According to BEEF-vdW, MgAl2Te4 (space group R-3m) has a c13 of 4.25 GPa, a c33 of 17.64 GPa, a c44 of 0.91 GPa and a Poisson's ratio (Voigt–Reuss–Hill average) of 0.337.
According to MGGAC, K2NaSbO4 (space group I-4) (remark: doubtful) has a directionally averaged hole effective mass (harmonic mean) of 8.949 m0.
According to LMBJ, AsCdGaSe (space group R3m) has a directionally averaged hole effective mass (harmonic mean) of 0.212 m0.
At the DFT (r2SCAN) level, ordered CaSn0.5Ge0.5Se2 (space group P2/m) (under biaxial strain of -1.5% in the (001) plane) (remark: doubtful) shows a mean clamped-ion dielectric constant of 9.168 and a polarization-averaged long-wavelength refractive index of 3.028.
According to vdW-DF2, BaZnCd3 (space group I4mm) has a V/N of 28.4 A^3/atom.
At the MACE-MPA-0 (machine-learned potential) level, SrCO3 (space group R3m) (-1% uniaxial strain along [1-100]) (remark: without LO-TO splitting) shows a highest optical phonon frequency at Γ of 1393 cm-1. As measured, unstrained SrCO3 (Pnma) has a highest zone-centre phonon of 1546 cm⁻¹ (298 K, Raman spectroscopy).
At the hybrid DFT (HSE06) level, Al2MgO4 (space group Imma) shows a calculated band-gap energy of 6.63 eV.
At the DFT (r2SCAN) level, CaRuPtSi2 (space group I-4m2) shows an electrical resistivity at 300 K of 12.2 μΩ cm.
At the rev-vdW-DF2 level, CaO6V2 (space group C2/m) shows a V/N of 13.9 A^3/atom.
According to TM, RuTaTi2 (space group P4/mmm) has a formation energy per atom of -0.36 eV per atom.
At the optB86b-vdW level, ordered LuScS2Br0.5Cl1.5 (space group Fmm2) shows an electron effective mass m* of 1.52 m0.
At the r2SCAN+D3(BJ) level, ordered Ta3Te1.5S0.5 (space group Amm2) (under uniaxial strain of -3% in the [010] direction) shows a V/N of 21.1 A^3/atom.